1. YSc2Pd3 in P4/mmm, no. 123, +1.6% (001) biaxial strain, out-of-plane dimension fixed: r2SCAN mean distance to the nearest neighbour 2.898 Å, shortest distance from Pd to its first shell of neighbours 2.848 Å, longest distance from Pd to its first shell of neighbours 3.397 Å
2. ZrMnGe in I4/mmm, +1.5% uniaxial strain along [001]: PBEsol+DMFT largest lasting moment of a d shell in the paramagnet 2.156 μB, largest instantaneous moment of a d shell 2.779 μB
3. Na2FeH4 in I4/mmm, no. 139: rMS-RPBEl (remark: doubtful: the cell isn't fully relaxed) computed smallest direct gap 1.124 eV
4. aluminum arsenide (AlAs), biaxial ε∥ = -2%, (001) plane: PBEsol computed smallest direct gap 1.975 eV; vs experimental value: unstrained AlAs (zincblende, F-43m): smallest direct gap = 3.03 eV (300 K, excitonic gap, high impurity content, photoluminescence)
5. gurimite (barium orthovanadate), uniaxial strain ε = -1% along [1-100]: HSE06 computed smallest direct gap 5.518 eV, median energy of the optical transitions 9.393 eV; vs experimental value: unstrained Ba3V2O8 (R-3m): optical gap = 3.57 eV (powder, diffuse reflectance edge)
6. BaAu3Si in P4/nmm, no. 129: PBEsol volume 22.0 Å³ per atom
7. La2NiTiO6 in R-3, no. 148: HSE06 (remark: not the ground state) lattice constant a 5.580 Å, lattice constant c 13.35 Å, density 6.649 g/cm³, mean distance to the nearest neighbour 2.043 Å
8. CdSn2Te3 in I4/mmm, no. 139: LDA density of states within about 0.2 eV of the Fermi level 0.191 states/eV per atom